DFT results

YAl3N4 (P3m1); AM05; calculated band gap 2.4 eV
WS2 (P63/mmc), +1.2% biaxial strain in the (0001) plane; LDA (remark: without LO-TO splitting); highest zone-center phonon frequency 439 cm⁻¹ [measured: WS2 (P63/mmc): highest zone-centre phonon 438 cm⁻¹ (at 300 K, by infrared reflectance, on a pressed pellet)]
YTaP2Cl2 (P-6m2); rev-vdW-DF2; volume 21 Å³ per atom
Ga3P2As (P-4m2), uniaxial strain ε = +2.25% along [100]; PET-OMAD-S (machine-learned potential); volume 21 Å³ per atom
Ti2CrN3 (P-3m1), strained +2.25% in shear between [1-100] and [0001]; SCAN; density of states within about 0.2 eV of the Fermi level 0.360 states/eV per atom; spin polarisation near the Fermi level -0.94 %; largest spin moment on one atom 2.622 μB
GeTiCSn (R3m); rVV10; formation energy 0.2 eV per atom
Mn3GaN (Pm-3m), FM state; HSE06; largest spin moment on one atom 3.173 μB [measured: Mn3GaN (cubic, Pm-3m): ordered moment 2.34 μB (for Mn, 4.2 K)]
soda niter (NaNO3), uniaxial strain ε = -1% along [11-20]; PBEsol; mean electron effective mass 2.42 electron masses
MgCdPb2O6 (R3); PBEsol; calculated band gap 0.3 eV
Ru2CoSn (Fm-3m); PBEsol; elastic constant C12 186.0 GPa; elastic constant C44 99.24 GPa; largest spin moment on one atom 1.879 μB; Poisson's ratio (Hill average) 0.347; longitudinal speed of sound in a polycrystal 5.355 km/s; transverse speed of sound in a polycrystal 2.590 km/s
TaVN2 (P3m1); CHGNet 0.3.0 (machine-learned potential); volume 12 Å³ per atom
Ti2NbMoC4 (P2/m), using the Ti2HfMoC4 cell parameters; PBE; calculated band gap 0.0 eV
YScIn2N4 (Cm), +3% shear strain between [001] and [010]; optB88-vdW; mean electron effective mass 0.13 electron masses
CoNi3Pt8 (Pm-3m); SevenNet-0 (machine-learned potential); lowest optical phonon at the zone centre (negative if imaginary) -41.39 cm⁻¹
TiAl (P4/mmm), on the lattice of MnAl; PBEsol; density of states within about 0.2 eV of the Fermi level 0.796 states/eV per atom; mean Fermi velocity 3.993 10⁵ m/s; Drude plasma energy (mean over directions) 5.506 eV; Drude plasma energy (in the basal plane) 5.746 eV; Drude plasma energy (along c) 4.992 eV; resistivity times mean free path, ρλ (mean over directions) 7.361 10⁻¹⁶ Ω m²
Ti4Ta3VC8 (C2/m), uniaxial strain ε = -2.4% along [001]; PET-OMAD-S (machine-learned potential); volume 10 Å³ per atom
delafossite ScCuO2 (R-3m), at 1.5 GPa; PBEsol; mean electron effective mass 0.64 electron masses
MgAgB2 (P-6m2), at 6 GPa; PBE; volume 12 Å³ per atom
Ga3Te2S (P-3m1); SevenNet-l3i5 (machine-learned potential) (remark: without LO-TO splitting); highest zone-center phonon frequency 138 cm⁻¹
Sr2TiNbO6 (P4/mmm), using the Sr2ZrNbO6 cell parameters; PBEsol; mean distance to the nearest neighbour 2.187 Å; mean distance from the Ti site to its 6 nearest neighbours 2.039 Å
Ga3BSb4 (R3m); WC; formation energy 0.1 eV per atom
Ga4Al2P3Sb3 (P-4m2), +2.4% uniaxial deformation along [110], cell otherwise fixed; GLLB-SC; hole mass (harmonic mean over directions) 0.127 m_e
InVO4 (I41/amd); PET-OMAD-S (machine-learned potential) (remark: without LO-TO splitting); highest zone-center phonon frequency 901 cm⁻¹ [measured: InVO4 (Cmcm): highest zone-centre phonon 918 cm⁻¹ (Raman)]
CoAl7 (P2/m), +1.5% equibiaxial strain in (001); PBE; density of states within about 0.2 eV of the Fermi level 0.466 states/eV per atom